Compound; Symmetry; System; Method; Calculated min. direct gap [eV]; experiment
ReNbS2Te2; -; two-dimensional structure, strained +2.4% along both in-plane axes; HSE06; 1.678; -
tetragonal ordered Ga0.25Al0.75N; P-4m2; -; GW (G0W0@PBE); 4.718; Ga0.25Al0.75N (alloy, wurtzite, P63mc): band gap 5.25 eV (film, 300 K, deep-UV photoluminescence)
B1 rubidium hydride; -; (001) biaxial strain, ε = -0.75%; HSE06@PBE; 3.813; unstrained RbH (Fm-3m): band gap 4.91 eV (powder, optical transmission)
orthorhombic SrAl2ZrO6; Imm2; under 1.5 GPa pressure; PBE; 3.489; -
monoclinic RbCSeF3; P2_1/c; -; r²SCAN; 4.329; -
tetragonal Sr2ZrTiO6; P4mm; -; PBE; 2.382; -
monoclinic tantalum pentoxide; Cm; shear strain of +2.25% between the [001] and [010] directions; HSE06@PBE; 5.124; unstrained Ta2O5 (Amm2): band gap 4.0 eV (powder, diffuse reflectance)
tetragonal Sr4As2O; I4/mmm; in the Sr4P2O lattice; HSE06@PBE; 1.997; -